Calculated properties

| Crystal | Space group | Case | Theory | Remark | Result | lab value |
|---|---|---|---|---|---|---|
| body-centered cubic Sr | - | -1.5% (111) biaxial strain | r2SCAN+rVV10 | - | mean density of states in a window of roughly ±0.2 eV centred on EF 1.381 states/eV per atom; average electron speed at the Fermi level 2.822 10⁵ m/s; strain energy 2.281 meV atom⁻¹; ⟨σ∥⟩ (tension positive) -0.469 GPa | - |
| double perovskite LiLa₂RuO₆ | - | - | AM05 | - | largest local spin magnetic moment μ_spin 1.810 μB | ordered moment = 2.2 μB (for Ru, give or take 0.2, by neutron diffraction) |
| GeSe3 | P21/m | - | vdW-DF2 | - | E_form -0.10 eV/atom | - |
| NbW₃Se₅Te₃ | P3m1 | uniaxial [0001] strain of -3% | rVV10 | - | volume 23.0 Å³/atom | - |
| Cs₄Sn₂Cl₄IBr₃ | Amm2 | - | GGA-PBEsol | doubtful: the k-mesh, or the interpolation on it, may be too coarse | threshold energy for strong absorption (10 per micrometer) 1.665 eV; reflectivity R(λ = 589 nm) 8.732 %; refractive index at a wavelength of 589 nm 1.701; k at 589 nm 0.399 | - |
| W4S3Se5 | Pm | +1.6% biaxial strain in the (001) plane | r2SCAN+D3(BJ) | - | direction-averaged hole mass mh (harmonic mean) 0.684 m0; strain energy 7.873 meV atom⁻¹; ⟨σ∥⟩ (tension positive) 4.018 GPa | - |
| MoTi2SSe5 | P3m1 | - | r2SCAN+rVV10 | - | theoretical band-gap energy 0.00 eV | - |
| PtPd3Fe4 | I4/mmm | spins ferromagnetic | WC | - | total magnetic moment per atom 1.63 μB per atom | - |
| Pt₅PdS₁₂ | C2/m | +1.6% [100] uniaxial strain, lateral dimensions fixed | r2SCAN+D3(BJ) | doubtful | direction-averaged hole mass mh (harmonic mean) 1.158 m0 | - |
| Mn₂Ni₂Au | P4/mbm | using the Ti₂Ni₂Au cell parameters | OFR2 | - | total magnetic moment per atom 1.75 μB per atom | - |
| La₂AuCu | Pmc2₁ | - | GGA-PBEsol | - | volume 25.2 Å³/atom | - |
| Mg₂PbSnSe₄ | P2/m | - | PET-OMat-S (machine-learned potential) | - | bulk elastic modulus 54 GPa | - |